First-principles data

| Compound | Space group | Case | Method | Volume [Å³ per atom] | experiment |
|---|---|---|---|---|---|
| RbGeBrI$_{2}$ | Cm | +1.2% uniaxial strain along [001] | PBEsol | 39.1 | - |
| SnMnN$_{2}$ | P3m1 | +0.75% biaxial strain in the (0001) plane | rev-vdW-DF2 | 14.9 | - |
| ordered Sn$_{0.1}$Si$_{0.4}$Ge$_{0.5}$ | Cm | - | GFN1-xTB (tight binding) | 23.9 | - |
| ordered GaTe$_{0.5}$Se$_{0.25}$S$_{0.25}$ | P3m1 | -0.8% uniaxial strain along [11-20] | MACE-MPA-0+D3(BJ) (machine-learned potential) | 26.3 | - |
| InB3N4 | P3m1 | - | r2SCAN | 8.0 | - |
| La2LuNbO7 | Ama2 | - | LDA | 13.4 | - |
| pyrite-type PtAs$_{2}$ | - | - | r2SCAN | 18.1 | volume 17.70 Å³/atom (diffraction) |
| HfWCGe | R3m | - | MACE-MPA-0 (machine-learned potential) | 14.6 | - |